{"compound": "B2 CoFe", "space_group": "Pm-3m", "method": "GGA-PBE", "magnetic moment [μB per atom]": 2.24, "experimental value": "saturation moment per atom = 2.42 μB (magnetization)"}
{"compound": "monoclinic Sn₇CuO₈", "space_group": "Cm", "method": "rev-vdW-DF2", "magnetic moment [μB per atom]": 0.06}
{"compound": "Fe4Co3Pd", "space_group": "Im-3m", "system": "+2.4% shear strain between [001] and [110]", "method": "DFT-LDA", "magnetic moment [μB per atom]": 2.06}
{"compound": "Fe5Co4Ni", "space_group": "P4/mmm", "method": "r2SCAN meta-GGA", "magnetic moment [μB per atom]": 2.30, "experimental value": "Fe5Co4Ni (alloy, Im-3m): saturation moment per atom = 2.126 μB (300 K, VSM saturation at room temperature)"}
{"compound": "orthorhombic V₂TaNbO₈", "space_group": "Immm", "method": "rSCAN", "magnetic moment [μB per atom]": 0.33}
{"compound": "orthorhombic Pb₂FeNbO₆", "space_group": "Pmm2", "system": "ferromagnetically ordered", "method": "PBE+U", "magnetic moment [μB per atom]": 0.50}
{"compound": "trigonal CaFe₂PAs", "space_group": "P3m1", "system": "at 4 GPa", "method": "DFT-LDA", "magnetic moment [μB per atom]": 0.00}
{"compound": "rhombohedral Bi₂RuFeO₆", "space_group": "R3", "method": "GGA-PBE", "magnetic moment [μB per atom]": 0.38}
{"compound": "orthorhombic Co₂Cu₂Al", "space_group": "Imm2", "system": "-1.5% [100] uniaxial strain, lateral dimensions fixed", "method": "WC", "magnetic moment [μB per atom]": 0.49}
{"compound": "cubic KTiH₃", "space_group": "Pm-3m", "method": "GGA-PBE", "remark": "not the ground state", "magnetic moment [μB per atom]": 0.00}
{"compound": "MnSe", "space_group": "Fm-3m", "method": "HSE06 hybrid DFT", "remark": "not the ground state", "magnetic moment [μB per atom]": 2.49}
{"compound": "trigonal MoVS₂Te₂", "space_group": "P3m1", "method": "r²SCAN+D3(BJ)", "magnetic moment [μB per atom]": 0.15}
{"compound": "rhombohedral InCrO₃", "space_group": "R3c", "method": "HSE06 hybrid DFT", "magnetic moment [μB per atom]": 0.60}
{"compound": "hexagonal GaCrP", "space_group": "P-62m", "method": "GGA-PBEsol", "magnetic moment [μB per atom]": 0.14}
{"compound": "Ru2Co3AgAl6", "space_group": "P-3m1", "method": "GGA-PBE", "magnetic moment [μB per atom]": 0.10}
{"compound": "cubic Mn (elemental manganese)", "space_group": "Im-3m", "system": "at 3 GPa", "method": "SCAN", "magnetic moment [μB per atom]": 0.89}
{"compound": "VSe₂ (vanadium(IV) selenide)", "system": "nanosheet, +1.5% in-plane biaxial strain", "method": "GGA-PBEsol", "remark": "not the ground state", "magnetic moment [μB per atom]": 0.15}
{"compound": "NaYMn6O8", "space_group": "R3", "method": "PBE+U", "magnetic moment [μB per atom]": 0.00}
{"compound": "cubic CoCuAl", "space_group": "F-43m", "system": "(111) in-plane biaxial strain of +0.5%", "method": "GGA-PBEsol", "magnetic moment [μB per atom]": 0.20}
{"compound": "Fe3CoB4", "space_group": "Imm2", "method": "GGA-PBE", "magnetic moment [μB per atom]": 0.54}
{"compound": "CoIr", "space_group": "P4mm", "method": "PW91", "magnetic moment [μB per atom]": 0.80}
{"compound": "Li2FeRh2C2", "space_group": "Pbam", "method": "GGA-PBE", "magnetic moment [μB per atom]": 0.00}
{"compound": "tetragonal Co₃Pt₂Cu₃", "space_group": "P-4m2", "method": "GGA-PBEsol", "magnetic moment [μB per atom]": 0.75}
{"compound": "huntite-type LaFe₃B₄O₁₂", "system": "(0001) in-plane biaxial strain of -0.75%", "method": "PBEsol+U", "remark": "not the ground state", "magnetic moment [μB per atom]": 0.75}